DFT-HSE06 run on BaMgAg₂Nb₂O₈ (P-3) finished: mean atomic volume = 15 Å^3/atom
DFT-HSE06 run on AgVO₃ (R-3) finished: computed direct band gap = 2.902 eV, median ħω of optical transitions = 6.470 eV
MN15-L run on Sr₂RhCdN (P4/mmm), -2% uniaxial deformation along [001] finished: near-Fermi-level density of states (DOS, window half-width ≈ 0.2 eV) = 0.410 states/eV per atom
r2SCAN+D3(BJ) run on tetragonal BiOBr, under biaxial strain of -3% in the (001) plane finished: energy at which optical absorption first reaches 10 per micrometre = 4.021 eV, reflectance at 589 nm = 19.97 %, index of refraction at 589 nm = 2.616, absorption index k at 589 nm = 0.000, index of refraction at 193 nm = 2.214, absorption index k at 193 nm = 2.222 [lab value: BiOBr (layered BiOBr, P4/nmm): refractive index 2.2 (nanostructure, at 1550 nm, in the basal plane, spectral ellipsometry)]
evGW0@r2SCAN run on InAl₇As₇Sb (Cm) finished: computed bandgap energy = 1.8 eV
DFT-PBEsol run on Pt₄NiAl₂Ru₃ (Amm2) finished: lowest optical phonon frequency at Γ (imaginary shown as negative) = 70.63 cm-1
SevenNet-0 (machine-learned potential) run on Zr3Ru3GeSi2 (P-62m) finished: stiffness matrix element C44 = 58.95 GPa, ν (Hill average) = 0.385, polycrystalline P-wave velocity = 5.597 km s⁻¹, transverse acoustic velocity vT in polycrystalline form = 2.422 km s⁻¹, Debye temperature (elastic) = 320.0 K
HSE06+D3(BJ) run on C₂H₆N₁₀S₂ (P-1), pressure: 3 GPa finished: mean atomic volume = 9 Å^3/atom
MACE-MPA-0 (machine-learned potential) run on Fe₂CoPt (P-6m2) finished: mean atomic volume = 13 Å^3/atom
DFT-HSE06 run on Mn₇Ru (Im-3m) finished: computed bandgap energy = 0.0 eV
DFT (LDA) run on Y₃NiIn₅ (P-62m) finished: near-Fermi-level density of states (DOS, window half-width ≈ 0.2 eV) = 0.364 states/eV per atom
DFT-HSE06 run on CrInTe₄ (P2/m), -1.5% uniaxial deformation along [010] finished: mean atomic volume = 30 Å^3/atom
optPBE-vdW run on Cd₄SeSTe₂ (Aem2) finished: B0 = 41 GPa
MS-PBEl run on TaNiGe (P4/nmm) finished: near-Fermi-level density of states (DOS, window half-width ≈ 0.2 eV) = 0.788 states/eV per atom
MN15 run on TlAsP₂Se₆ (P2₁) finished: computed direct band gap = 3.307 eV
DFT-PBEsol run on LuCuO₃ (Pbcm) finished: energy at which optical absorption first reaches 10 per micrometre = 1.277 eV, reflectance at 589 nm = 33.62 %, index of refraction at 589 nm = 2.292, absorption index k at 589 nm = 1.724, index of refraction at 193 nm = 2.132, absorption index k at 193 nm = 0.685
r2SCAN+SOC run on ZnPo (Fm-3m) finished: mean atomic volume = 26 Å^3/atom [lab value: ZnPo (F-43m): volume 31.39 Å³/atom (diffraction)]
GFN1-xTB (tight binding) run on TiRh7 (Fm-3m), -1% biaxial strain in the (110) plane finished: mean atomic volume = 14 Å^3/atom
DFT (LDA) run on MgWSe4 (P2/c) finished: computed bandgap energy = 0.0 eV
DFT-r2SCAN run on perovskite YCrO₃, +1.6% [100] uniaxial strain, lateral dimensions fixed (remark: not the ground state) finished: hole effective mass mh* harmonically averaged over directions = 2.737 m₀, maximum spin magnetic moment on a single atom = 2.833 μB, strain energy = 2.778 meV atom⁻¹, uniaxial stress (+ tensile, − compressive) = 5.479 GPa [lab value: YCrO3 (Pnma): ordered moment 2.45 μB (for Cr, at 12 K, by neutron diffraction, on a powder)]
TPSS run on Mg₅NiIn (P4/mmm) finished: near-Fermi-level density of states (DOS, window half-width ≈ 0.2 eV) = 0.400 states/eV per atom
GW (G₀W₀@r2SCAN) run on CaZnSeTe (R3m) finished: computed bandgap energy = 1.4 eV
r2SCAN+rVV10+SOC run on VTi3S4Te4 (P3m1) finished: near-Fermi-level density of states (DOS, window half-width ≈ 0.4 eV) = 0.513 states/eV per atom, maximum spin magnetic moment on a single atom = 1.476 μB, largest magnitude of the atomic orbital moment μL = 0.050 μB
DFT-r2SCAN run on Ce₂HfO₆ (P-3m1), -3% [0001] uniaxial strain, lateral dimensions fixed finished: computed direct band gap = 2.014 eV